Cs7Cu3As2 (P-3m1) was studied in DFT (r2SCAN), where its V/N equals 63 Å^3/atom.
Within r2SCAN+rVV10, Rb2Cu3Se3 (Cmcm) is found to have a V/N of 28 Å^3/atom.
Within DFT (r2SCAN), In3AlP4 (P-43m) is found to have a V/N of 24 Å^3/atom.
LiMg2Ni4AlO8 (I4/mmm) was studied in r2SCAN+U, where its V/N equals 9 Å^3/atom.
Rb7NbBi2Sb2 (Imma) was studied in r2SCAN+rVV10, where its V/N equals 49 Å^3/atom.
Mg4B6O13 (I-43m) was studied in DFT (r2SCAN), where its V/N equals 9 Å^3/atom.
Within DFT (r2SCAN), Al6SiTe3O20 (Cmmm) is found to have a V/N of 9 Å^3/atom.
Within hybrid DFT (HSE06), NaCu3TiSe4 (P-43m) is found to have a V/N of 23 Å^3/atom.
Sb4Te (P21/m) was studied in rev-vdW-DF2, where its V/N equals 31 Å^3/atom.
Ag2ZnPtO4 (P-31m) was studied in hybrid DFT (HSE06), where its V/N equals 13 Å^3/atom.
Within DFT (r2SCAN), Mg2Ni9Ga8 (R-3m) is found to have a V/N of 13 Å^3/atom.
Within DFT (r2SCAN), Na2BiSbSe4 (P2_1/m) is found to have a V/N of 27 Å^3/atom.
Within DFT (r2SCAN), CaNiC (P4_2/mmc) is found to have a V/N of 16 Å^3/atom.
TiP-type MoC was studied in DFT (r2SCAN), where its V/N equals 10 Å^3/atom.
ZrNbSn (I4/mmm) was studied in DFT (r2SCAN), where its V/N equals 21 Å^3/atom.
CdTc2O8 (P-3m1) was studied in optB86b-vdW, where its V/N equals 16 Å^3/atom.
BaY4Ge3Si2O17 (P-1) was studied in hybrid DFT (HSE06), where its V/N equals 14 Å^3/atom.
Within optB86b-vdW, Tl2In (I4/mmm) is found to have a V/N of 29 Å^3/atom.
Within r2SCAN+rVV10, KLi2BaBi2Te2 (P4mm) is found to have a V/N of 32 Å^3/atom.
LuTa7O19 (P-6c2) was studied in DFT (r2SCAN), where its V/N equals 12 Å^3/atom.
XeF2 (I4/mmm) (no spin) was studied in HSE06+D3, where its V/N equals 22 Å^3/atom.
Cs4Sc2S5 (P-1) was studied in DFT (r2SCAN), where its V/N equals 37 Å^3/atom.
Within r2SCAN+rVV10, Be6As2Se3 (I-4m2) is found to have a V/N of 16 Å^3/atom.
Within r2SCAN+rVV10, Mg6Be24Se25S5 (P-4m2) is found to have a V/N of 18 Å^3/atom.
Within DFT (r2SCAN), Hg3In2 (I-43d) is found to have a V/N of 28 Å^3/atom.
Within DFT (r2SCAN), MnP-type CrP (Pnma) (no spin) is found to have a V/N of 12 Å^3/atom. Measurements on CrP (Pnma) find a volume of 12.47 Å³/atom (diffraction).
Lu3ZrN4 (P6_3/mmc) was studied in DFT (r2SCAN), where its V/N equals 13 Å^3/atom.
Within hybrid DFT (HSE06), ZnInAl2As3Se (Pmm2) is found to have a V/N of 24 Å^3/atom.
RbGaSnTe4 (P4/nbm) was studied in r2SCAN+rVV10, where its V/N equals 39 Å^3/atom.
Pb3Ce4Zr3O20 (Pmm2) was studied in hybrid DFT (HSE06), where its V/N equals 13 Å^3/atom.
CdIr2Se4 (Fd-3m) was studied in DFT (r2SCAN), where its V/N equals 22 Å^3/atom.
Within HSE06+D3, AlSbTe3 (R3m) is found to have a V/N of 31 Å^3/atom.